Calculations on As2CsSe7V [C2, No. 5] with r2SCAN yield an atomic volume of 31 Å³/atom.
With PET-OMAD-S (machine-learned potential), we obtain for Ru7Sn3 [C2/m, No. 12] an atomic volume of 15 Å³/atom.
Calculations on Pt8Rh [I4/mmm, No. 139] (uniaxial strain ∥ [001]: +0.75%) with HSE06 yield an atomic volume of 15 Å³/atom.
With HSE06, we obtain for Br2CdI4InRb [C2, No. 5] ((001)-plane biaxial strain: +1.5%) an atomic volume of 44 Å³/atom.
Calculations on Si2W3 [P4/mbm, No. 127] with PBEsol yield an atomic volume of 14 Å³/atom.
Calculations on ZrPo [P63/mmc] with N12 yield an atomic volume of 25 Å³/atom. Measurements on it find a volume of 24.30 Å³/atom (diffraction).
Calculations on CrNi2Se4 [P-42m, No. 111] with r2SCAN+rVV10 yield an atomic volume of 21 Å³/atom.
Calculations on B4CoFe7 [Amm2, No. 38] (at a pressure of 3 GPa) with PBEsol yield an atomic volume of 8 Å³/atom.
With HSE06, we obtain for CN2Nb2W2 [Imm2, No. 44] an atomic volume of 11 Å³/atom.
With r2SCAN, we obtain for ZrTa2WC4 [C2/m] an atomic volume of 11 Å³/atom.
Calculations on GeNTi2 [P63/mmc, No. 194] with OFR2 yield an atomic volume of 13 Å³/atom.
With PBEsol, we obtain for In4Pd3 [C2/m, No. 12] an atomic volume of 21 Å³/atom.
Calculations on Mg5Se3Te4Zn2 [R3m, No. 160] with PET-OMAD-S (machine-learned potential) yield an atomic volume of 29 Å³/atom.
With PBEsol, we obtain for FeNi2V [P4/mmm, No. 123] ((001)-plane biaxial strain: -0.5%) (remark: doubtful) an atomic volume of 11 Å³/atom.
Calculations on Al2Co2Cu3 [I4mm, No. 107] with PBEsol yield an atomic volume of 12 Å³/atom.
With HSE06, we obtain for orthorhombic calcium zirconate ((010)-plane biaxial strain: +1.6%) an atomic volume of 13 Å³/atom. Experimentally, unstrained CaZrO3 (Pnma) has a volume of 12.87 Å³/atom (diffraction).
Calculations on CuS3Ti [P21/m, No. 11] with rev-vdW-DF2 yield an atomic volume of 19 Å³/atom.
Calculations on Cd3Be2SSe4 [R3m] with r2SCAN yield an atomic volume of 23 Å³/atom.
Calculations on ordered In0.5Ga0.5Te0.75S0.25 [Cm, No. 8] with PBEsol (remark: doubtful: the cells may differ in a second way, such as a distortion that only some of them made, so their differences needn't come from the stated change) yield an atomic volume of 27 Å³/atom.
With PBEsol, we obtain for CoIn2NiSb2 [R3m, No. 160] an atomic volume of 19 Å³/atom.
With MS-PBEl, we obtain for TiS (titanium monosulfide) [P-6m2, No. 187] an atomic volume of 15 Å³/atom. Experimentally, TiS (R-3m) has a volume of 14.86 Å³/atom (diffraction).
Calculations on Sc3PBi2 [P-3m1] with PBEsol yield an atomic volume of 23 Å³/atom.
Calculations on Sr2AlNbO6 (strontium aluminum niobate) [C2/m, No. 12] with PBEsol yield an atomic volume of 12 Å³/atom.
Calculations on CdI2-type silicon disulfide with r2SCAN+D3(BJ) yield an atomic volume of 18 Å³/atom. When SiS2 (I-42d) is measured, the volume is 21.34 Å³/atom (diffraction).
With PBEsol, we obtain for ordered Ga0.5Al0.375In0.125As0.75Sb0.25 [Cm, No. 8] (uniaxial strain ∥ [100]: +1.2%) an atomic volume of 25 Å³/atom.
Calculations on InMgPSn [P4mm, No. 99] with PBEsol yield an atomic volume of 25 Å³/atom.
With r2SCAN+rVV10, we obtain for F2MnO2Zn [Cmmm, No. 65] an atomic volume of 11 Å³/atom.
Calculations on BaSr2CaMg4Co4Ga8 [I4/mmm] with r2SCAN yield an atomic volume of 21 Å³/atom.
Calculations on CuRuZn2 [P4/mmm, No. 123] with PET-OMAD-S (machine-learned potential) yield an atomic volume of 13 Å³/atom.
Calculations on CSi5 [C222, No. 21] ((010)-plane biaxial strain: +3%) with PET-OMat-S (machine-learned potential) yield an atomic volume of 17 Å³/atom.
Calculations on B12Ta [Fm-3m, No. 225] with PET-OMat-S (machine-learned potential) yield an atomic volume of 8 Å³/atom.
With r2SCAN+D3(BJ), we obtain for IrBr2I2 [Cmmm] an atomic volume of 29 Å³/atom.